Simulation summary

Crystal, Symmetry, System, Theory, Remark, Calculated band-gap energy [eV], experimental value
tetragonal erbium gallium sulfide (Er₅GaS₄), I4/m, -, r²SCAN+rVV10, 4f levels left out, 0.00, -
tetragonal lutetium silicide (Lu₅Si₄), P4₁2₁2, -, DFT-r2SCAN, -, 0.00, -
NaV3O7, Pnma, -, DFT-HSE06, -, 2.20, -
tetragonal lithium zinc thiophosphate (LiZnPS₄), I-4, -, DFT-r2SCAN, -, 3.09, optical gap = 3.38 eV (at an unstated temperature)
Ca3As2, R-3c, -, DFT-r2SCAN, -, 1.71, -
triclinic cadmium diphosphate (Cd₂P₂O₇), P-1, -, DFT-HSE06, -, 4.82, -
LaBiO3, R3c, -, evGW0, -, 4.99, -
InGa2AlO6, C2/c, -, G0W0 with spin-orbit coupling, -, 4.61, -
orthorhombic TiY₂O₅, -, -, DD-r²SCANH with spin-orbit coupling, -, 6.22, -
CaAs, P-62m, -, DFT-HSE06, -, 0.37, -
BaIn2Al2, I4/mmm, -, r²SCAN+rVV10, -, 0.00, -
rhombohedral aluminium arsenite (AlAsO₃), R-3, -, DFT-HSE06, -, 5.24, -
VSb2, I4/mcm, -, DFT-r2SCAN, -, 0.00, -
orthorhombic magnesium orthovanadate (Mg₃V₂O₈), Cmce, -, DFT-r2SCAN, -, 3.70, "optical gap = 3.85 eV (fundamental absorption boundary, optical absorption)"
monoclinic potassium strontium lead chloride (K₈SrPb₃Cl₁₆), C2/m, -, r²SCAN+rVV10, -, 3.78, -
tetragonal calcium nitride fluoride (Ca₂NF), I4₁/amd, -, DFT-HSE06, -, 2.81, -
orthorhombic rubidium dysprosium silver telluride (RbDy₂Ag₃Te₅), Cmcm, -, DFT-HSE06, 4f levels left out, 1.65, -
tetragonal Al₂MgPo₄, I-4, -, r²SCAN+rVV10, -, 1.57, -
brookite (titanium(IV) oxide), -, -, DD-r²SCANH, -, 4.09, band gap = 3.0 eV (brookite)
orthorhombic Al₂Te₂Se, Imm2, -, DFT-HSE06, -, 2.70, -
SrCaSn, Pnma, -, DFT-HSE06, -, 0.67, -
Sr20BiAu7O32, I-42m, start: r²SCAN, GW (G₀W₀@r²SCAN), -, 1.77, -
tetragonal Ga₃CuAs₂Te₂, P-4m2, -, HSE06 with spin-orbit coupling, -, 0.68, -
trigonal strontium ruthenium oxide (SrRu₂O₆), P-31m, -, DFT-HSE06, -, 2.35, "band gap = 0.4 eV (single crystal, 10 K, Ru L3 RIXS)"
cubic indium chromium oxide (In₃CrO₆), Ia-3, -, DFT-HSE06, -, 3.25, -
rhombohedral silver osmium bromide (Ag₂OsBr₆), R-3, -, DFT-HSE06, -, 1.17, -
BaGe2, Pnma, -, DFT-HSE06, -, 0.98, band gap = 1.0 eV (orthorhombic)
orthorhombic hafnium platinum nitride (Hf₃PtN), Cmcm, -, DFT-HSE06, -, 0.00, -
CsPrMnTe3, Cmcm, -, DFT-HSE06, 4f levels left out, 2.11, -
Sr3BiN, Pm-3m, -, r²SCANh, -, 1.07, "band gap = 0.89 eV (powder, diffuse reflectance)"
rhombohedral nickel iridium boride (NiIr₃B₃), R-3, -, r²SCAN+rVV10, -, 0.00, -
Ga2TeS2, I41md, -, an optimally tuned hybrid with spin-orbit coupling, -, 3.44, -